{"formula": "SnCdPb2Se4", "sg": "R-3m, no. 166", "xc": "r²SCAN", "theoretical smallest direct gap [eV]": 0.496}
{"formula": "GaB7N8", "sg": "P3m1, no. 156", "xc": "PBEsol+D3(BJ)", "remark": "doubtful: it includes the strain energy of another functional's geometry", "energy of mixing from GaN and BN in the P63mc structure [meV/atom]": 202.6}
{"formula": "SnSr2O4", "sg": "Cmce, no. 64", "case": "-2% biaxial strain in the (100) plane", "xc": "PBEsol", "energy relative to the unstrained cell [meV/atom]": 9.220, "mean in-plane stress, positive in tension [GPa]": -5.145}
{"formula": "RuTa2Zr", "sg": "P4mm, no. 99", "xc": "r²SCAN", "formation energy [eV per atom]": -0.28}
{"formula": "ZrAg2Cl6", "sg": "R-3, no. 148", "xc": "PET-MAD-S 1.6+D3(BJ) (machine-learned potential)", "formation energy [eV per atom]": -1.49}
{"formula": "Ga2NP", "sg": "R3m, no. 160", "xc": "HISS", "volume [Å³ per atom]": 15.3}
{"formula": "ordered LiMg0.5Zn0.5Sb", "sg": "P-4m2, no. 115", "xc": "LDA", "formation energy [eV per atom]": -0.46}
{"formula": "TiGeSi2O8", "sg": "Immm, no. 71", "xc": "RPA@r2SCAN", "formation energy [eV per atom]": -2.66}
{"formula": "zinc-blende BeS", "xc": "PBEsol", "shear modulus (Hill average) [GPa]": 66.08, "Young's modulus (Hill average) [GPa]": 161.5, "elastic constant C11 [GPa]": 159.8, "elastic constant C12 [GPa]": 65.48, "elastic constant C44 [GPa]": 82.81}
{"formula": "C2GeSi5", "sg": "Pmm2", "xc": "HISS", "density of states within about 0.4 eV of the Fermi level [states/eV per atom]": 0.014, "highest zone-centre vibration of the computed cell [cm⁻¹]": 866.5}
{"formula": "chalcopyrite CuBS2", "case": "+1.5% uniaxial strain along [001]", "xc": "PBEsol", "lattice constant a [Å]": 4.922, "lattice constant c [Å]": 9.147, "density [g/cm³]": 4.152, "mean distance to the nearest neighbour [Å]": 2.018, "shortest distance from B to its first shell of neighbours [Å]": 1.943, "longest distance from B to its first shell of neighbours [Å]": 1.943, "experimental value": "unstrained CuBS2 (I-42d): a = 5.044, c = 8.947 Å (powder X-ray diffraction)"}
{"formula": "ordered Mo0.25W0.75", "sg": "P4/mmm, no. 123", "xc": "r²SCAN", "resistivity at 300 K [μΩ cm]": 5.9}
{"formula": "Pb2Ag2Ba", "sg": "I4/mmm, no. 139", "xc": "PET-OMAD-S (machine-learned potential)", "remark": "without LO-TO splitting", "highest zone-center phonon frequency [cm⁻¹]": 128}
{"formula": "ZnMoZrHf", "sg": "P4mm, no. 99", "xc": "r²SCAN", "density of states within about 0.2 eV of the Fermi level [states/eV per atom]": 0.849, "mean Fermi velocity [10⁵ m/s]": 3.890, "Drude plasma energy (mean over directions) [eV]": 4.786, "Drude plasma energy (in the basal plane) [eV]": 5.122, "Drude plasma energy (along c) [eV]": 4.032, "resistivity times mean free path, ρλ (mean over directions) [10⁻¹⁶ Ω m²]": 9.819}
{"formula": "CaGa2S2Se2", "sg": "Cccm", "xc": "SevenNet-l3i5 (machine-learned potential)", "volume [Å³ per atom]": 24.4}
{"formula": "stannite HgCu2GeS4", "xc": "r²SCAN", "lowest optical phonon at the zone centre (negative if imaginary) [cm⁻¹]": 44.46}